Formula & Space group & Case & Method & Remark & Result & experiment \\
\hline
V4PdZn & P4/mmm & - & HSE06 & without LO-TO splitting & highest zone-center phonon 321 cm⁻¹ & - \\
nickel monophosphide & Cmcm, #63 & on the lattice of MoP & r2SCAN & without LO-TO splitting & highest zone-center phonon 234 cm⁻¹ & - \\
Hf$_5$In & P4/mmm, #123 & - & PBEsol & doubtful: the cell is unstable against strain in DFT & elastic constant C11 107.1 GPa; elastic constant C12 133.5 GPa; elastic constant C13 86.16 GPa; elastic constant C33 141.0 GPa; elastic constant C44 66.86 GPa & - \\
Hf$_2$Nb$_5$ & R$\bar{3}$m, #166 & - & r2SCAN & - & volume 19 Å³ per atom & - \\
LaHfAs & P4/nmm, #129 & - & HSEsol & - & calculated band gap 0.0 eV & - \\
BeCd$_2$STe$_2$ & I$\bar{4}$m2, #119 & - & PET-OMAD-S (machine-learned potential) & - & formation energy -0.4 eV per atom & - \\
Ti3SO5 & P31m & - & r²SCAN+D3(BJ) & - & volume 14 Å³ per atom & - \\
Li$_2$GaAlSe$_2$S$_2$ & C2, #5 & - & HSE06 & - & lowest optical phonon at the zone centre (negative if imaginary) 98.41 cm⁻¹ & - \\
beta-gallium(III) selenide & - & -0.8% biaxial strain in the (001) plane & PET-OMAD-S+D3(BJ) (machine-learned potential) & - & energy relative to the unstrained cell 0.948 meV/atom; mean in-plane stress, positive in tension -0.831 GPa & - \\
CuNiSb$_2$ & P$\bar{3}$m1, #164 & - & PBEsol+DMFT & - & largest lasting moment of a d shell in the paramagnet 0.034 μB; largest instantaneous moment of a d shell 0.957 μB; mass enhancement of the quasiparticles 1.087 & - \\
Ta$_5$Fe & P4/mmm, #123 & +2.4% biaxial strain in the (100) plane & r2SCAN & - & density of states within about 0.2 eV of the Fermi level 0.894 states/eV per atom; spin polarisation near the Fermi level 8.13 %; largest spin moment on one atom 1.759 μB; energy relative to the unstrained cell 15.11 meV/atom; mean in-plane stress, positive in tension 5.641 GPa & - \\
Al$_6$P$_5$As & Pmm2, #25 & - & PET-OMAD-S (machine-learned potential) & - & lowest optical phonon at the zone centre (negative if imaginary) 75.99 cm⁻¹; mean lattice thermal conductivity at 300 K 36.94 W/(m K); mean lattice thermal conductivity at 300 K with a single isotope of each element 36.94 W/(m K) & - \\
Tl$_2$Ga$_2$S$_3$Se & Cm, #8 & - & rVV10 & - & electron effective mass 0.21 electron masses & - \\
Rb & I4/mmm & - & PBEsol & - & volume 86 Å³ per atom & Rb (Im-3m): volume 88.37 Å³/atom (77 K, diffraction) \\
SrCaMg$_4$P$_2$As$_2$ & Cm, #8 & - & PET-MAD-S 1.6 (machine-learned potential) & - & transverse speed of sound in a polycrystal 3.638 km/s; elastic Debye temperature 417.9 K & - \\
AuMg4 & I4/mmm & - & r²SCAN+SOC & - & volume 20 Å³ per atom & - \\